{"formula": "YFe2Si2", "sg": "I4/mmm", "case": "(100) surface, 5.9 Å film", "xc": "DFT-PBEsol", "remark": "doubtful", "density of states within about 0.2 eV of the Fermi level [states/eV per atom]": 1.200}
{"formula": "HfWN2", "sg": "P-3m1, #164", "case": "(10-10) slab, 10.1 Å slab", "xc": "DFT-PBE", "density of states within about 0.2 eV of the Fermi level [states/eV per atom]": 0.332}
{"formula": "RhSi", "case": "(010) slab, thickness ~9 Å, Co replacing the outermost Rh atoms", "xc": "DFT-PBE", "density of states within about 0.2 eV of the Fermi level [states/eV per atom]": 0.438}
{"formula": "marcasite FeTe2", "sg": "Pnnm, #58", "case": "(001) slab, 9.6 Å slab", "xc": "DFT-PBE", "remark": "doubtful", "density of states within about 0.2 eV of the Fermi level [states/eV per atom]": 0.717}
{"formula": "MgMnGe", "sg": "P4/nmm, #129", "xc": "vdW-DF-C09", "density of states within about 0.2 eV of the Fermi level [states/eV per atom]": 0.573, "spin polarisation near the Fermi level [%]": -25.28, "largest spin moment on one atom [μB]": 2.203, "expt.": "ordered moment 2.9 μB (powder, for Mn, 2 K, neutron diffraction)"}
{"formula": "CrFeNiCu", "sg": "P4mm, #99", "case": "(110) slab, 6.9 Å slab", "xc": "DFT-PBEsol", "remark": "doubtful", "density of states within about 0.2 eV of the Fermi level [states/eV per atom]": 1.062}
{"formula": "Co", "case": "(111) slab, thickness ~8 Å, Pd replacing the outermost Co atoms", "xc": "PW91", "density of states within about 0.2 eV of the Fermi level [states/eV per atom]": 0.855, "spin polarisation near the Fermi level [%]": -52.09, "largest spin moment on one atom [μB]": 1.775}
{"formula": "D023 ZrAl3", "xc": "DFT-PBEsol", "density of states within about 0.2 eV of the Fermi level [states/eV per atom]": 0.267}
{"formula": "ThPd2H2", "sg": "P6/mmm, #191", "case": "(11-20) slab, 9.2 Å slab", "xc": "r2SCAN+SOC", "density of states within about 0.2 eV of the Fermi level [states/eV per atom]": 0.443}
{"formula": "CaMgGe2Si2", "sg": "R3m, #160", "case": "(11-20) slab, 3.8 Å slab", "xc": "DFT-PBEsol", "remark": "doubtful", "density of states within about 0.2 eV of the Fermi level [states/eV per atom]": 0.252}
{"formula": "TaW6", "sg": "C2/m", "case": "(001) surface, 21.0 Å film", "xc": "DFT-PBEsol", "density of states within about 0.2 eV of the Fermi level [states/eV per atom]": 0.495}
{"formula": "AgIn", "case": "(100) slab, around 7 Å in thickness, indices relative to the ordered structure's axes, outermost In exchanged for Al", "xc": "DFT (LDA)", "density of states within about 0.2 eV of the Fermi level [states/eV per atom]": 0.356}
{"formula": "Pd", "case": "(10-10) slab, thickness ~9 Å, Rh replacing the outermost Pd atoms", "xc": "DFT-PBEsol", "remark": "doubtful", "density of states within about 0.2 eV of the Fermi level [states/eV per atom]": 2.032}
{"formula": "IrNiSi2", "sg": "Pmc21", "case": "(010) surface, 6.0 Å film", "xc": "DFT-PBE", "density of states within about 0.2 eV of the Fermi level [states/eV per atom]": 0.625}
{"formula": "Ag2InSn", "sg": "P21/m, #11", "case": "(010) slab, 7.4 Å slab", "xc": "DFT (r2SCAN)", "density of states within about 0.2 eV of the Fermi level [states/eV per atom]": 0.386}
{"formula": "Fe4Co", "sg": "C2/m, #12", "case": "(100) slab, 5.7 Å slab", "xc": "DFT-PBEsol", "remark": "doubtful", "density of states within about 0.2 eV of the Fermi level [states/eV per atom]": 0.872}
{"formula": "YAuSn", "sg": "P63mc", "case": "(10-10) surface, 4.1 Å film", "xc": "DFT (r2SCAN)", "density of states within about 0.2 eV of the Fermi level [states/eV per atom]": 0.881}
{"formula": "TaVS5", "sg": "Pmm2, #25", "case": "2D slab, thickness of 2 layers", "xc": "r2SCAN+D3(BJ)", "density of states within about 0.2 eV of the Fermi level [states/eV per atom]": 0.207}
{"formula": "Si-II", "xc": "DFT (r2SCAN)", "density of states within about 0.2 eV of the Fermi level [states/eV per atom]": 0.332, "mean Fermi velocity [10⁵ m/s]": 13.04}
{"formula": "NdLaBr4", "sg": "C2/m, #12", "case": "2D slab, 1L nanosheet", "xc": "DFT (LDA)", "remark": "doubtful", "density of states within about 0.2 eV of the Fermi level [states/eV per atom]": 1.975, "spin polarisation near the Fermi level [%]": 82.31}
{"formula": "TiN", "case": "(001) slab, 12.6 Å slab", "xc": "DFT (r2SCAN)", "density of states within about 0.2 eV of the Fermi level [states/eV per atom]": 0.343}
{"formula": "NiSi", "sg": "Pmmn, #59", "case": "(010) slab, 11.4 Å slab", "xc": "DFT-PBE", "density of states within about 0.2 eV of the Fermi level [states/eV per atom]": 0.365}
{"formula": "TaSi2", "sg": "I4/mmm, #139", "case": "(001) slab, 8.2 Å slab", "xc": "revPBE", "density of states within about 0.2 eV of the Fermi level [states/eV per atom]": 0.376}
{"formula": "Hf6C5", "sg": "C2/m, #12", "case": "(110) slab, 14.1 Å slab", "xc": "DFT (r2SCAN)", "density of states within about 0.2 eV of the Fermi level [states/eV per atom]": 0.342}
{"formula": "Ti2SiGe", "sg": "C2/m, #12", "case": "(100) slab, 6.6 Å slab", "xc": "WC", "density of states within about 0.2 eV of the Fermi level [states/eV per atom]": 0.673}
{"formula": "Mg2Ag", "sg": "I4/mmm, #139", "case": "(001) slab, 20.2 Å slab", "xc": "r2SCAN+D3(BJ)", "remark": "doubtful: the k-mesh, or the interpolation on it, may be too coarse", "density of states within about 0.2 eV of the Fermi level [states/eV per atom]": 0.263}
{"formula": "Fe2O3", "sg": "R-3c, #167", "case": "(0001) slab, 8.8 Å slab", "xc": "DFT-PBE", "density of states within about 0.2 eV of the Fermi level [states/eV per atom]": 0.765, "spin polarisation near the Fermi level [%]": -94.10, "largest spin moment on one atom [μB]": 3.448}
{"formula": "FeRu", "sg": "Fd-3m", "xc": "r2SCAN+rVV10", "remark": "not the ground state", "density of states within about 0.2 eV of the Fermi level [states/eV per atom]": 0.982, "spin polarisation near the Fermi level [%]": 14.65, "largest spin moment on one atom [μB]": 2.730}
{"formula": "HfTaTe4", "sg": "P2/m, #10", "xc": "r2SCAN+rVV10", "density of states within about 0.2 eV of the Fermi level [states/eV per atom]": 0.454}
{"formula": "LaAu", "sg": "Cmcm", "case": "(010) surface, 22.7 Å film", "xc": "DFT (LDA)", "density of states within about 0.2 eV of the Fermi level [states/eV per atom]": 0.898}
{"formula": "MoRu3", "sg": "P63/mmc, #194", "xc": "DFT-PBE", "density of states within about 0.2 eV of the Fermi level [states/eV per atom]": 0.981}
{"formula": "FeCo4", "sg": "Immm, #71", "case": "(001) slab, 18.9 Å slab", "xc": "vdW-DF-cx", "density of states within about 0.2 eV of the Fermi level [states/eV per atom]": 1.069, "spin polarisation near the Fermi level [%]": -69.07, "largest spin moment on one atom [μB]": 2.623}